Simulation summary

Cu5Fe (Cmmm) | OFR2 | total magnetic moment per atom: 0.47 μ_B/atom
Ta2TiWCo8 (P-4m2), at a pressure of 6 GPa | LAK (remark: doubtful) | total magnetic moment per atom: 1.08 μ_B/atom
Ruddlesden–Popper Sr3V2O7, +1.2% strain applied along the [100] axis | r2SCAN | total magnetic moment per atom: 0.17 μ_B/atom
TaNb2Cr2N5 (Imm2) | HSE06 | total magnetic moment per atom: 0.49 μ_B/atom
CoNi5Ir (I4mm) | WC | total magnetic moment per atom: 0.66 μ_B/atom
HfTa2VO8 (C222), at a pressure of 12 GPa | HSE06 | total magnetic moment per atom: 0.24 μ_B/atom
Ti3CrCN (Amm2), up-up-down magnetic order | PBEsol | total magnetic moment per atom: 0.02 μ_B/atom
CuFeBi (P4/nmm), +1.6% uniaxial strain along [001] | LDA | total magnetic moment per atom: 0.77 μ_B/atom
double perovskite Ca2CoTeO6, antiferromagnetic order between adjacent (001) planes | r2SCAN | total magnetic moment per atom: 0.00 μ_B/atom
FeRuAg2O8 (I-4) | HSE06 | total magnetic moment per atom: 0.17 μ_B/atom
MnSeO4 (Cmcm), biaxial ε∥ = -1.5%, (001) plane | HSE06 | total magnetic moment per atom: 0.83 μ_B/atom
CuMn2Se4 (Fd-3m), uudd state | PBEsol | total magnetic moment per atom: 0.00 μ_B/atom
CrPt (P4/mmm), [001] axis strained by -3%, remaining dimensions unchanged | r2SCAN | total magnetic moment per atom: 0.00 μ_B/atom
CrGa (Fd-3m) | LDA | total magnetic moment per atom: 0.00 μ_B/atom
TiCo (Pm-3m) | PBEsol (remark: doubtful) | total magnetic moment per atom: 0.34 μ_B/atom
CdI2-type VTe2, biaxial ε∥ = -3%, (0001) plane | LDA | total magnetic moment per atom: 0.00 μ_B/atom
FePd5Sb (P4/mmm) | PBEsol | total magnetic moment per atom: 0.00 μ_B/atom
InCrFCl2 (P4/mmm), spin spiral with a rotation angle of 120° | LDA | total magnetic moment per atom: 0.00 μ_B/atom
MnGe (P2_13), +1.5% strain applied along the [001] axis | LDA | total magnetic moment per atom: 1.00 μ_B/atom; vs measured: unstrained MnGe (cubic B20 (FeSi type), P213): saturation moment per atom 1 μB (ceramic, high-field magnetisation)
NaRuBiSbO6 (R3), biaxial ε∥ = -1.2%, (0001) plane | HSE06 | total magnetic moment per atom: 0.10 μ_B/atom
CrTi2HfC2N2 (Cm), Cm order with 54% unlike pairs | r2SCAN | total magnetic moment per atom: 0.29 μ_B/atom
Rh3NiGa2 (P-3m1), -3% strain applied along the [1-100] axis | BEEF-vdW | total magnetic moment per atom: 0.22 μ_B/atom
Cu3Au-type MnPt3, moments at tetrahedral angles | PBEsol | total magnetic moment per atom: 0.00 μ_B/atom; vs measured: MnPt3 (Pm-3m): saturation moment per atom 1.01 μB
BaMo2O4 (I4_1/amd) | SCAN+rVV10 | total magnetic moment per atom: 0.00 μ_B/atom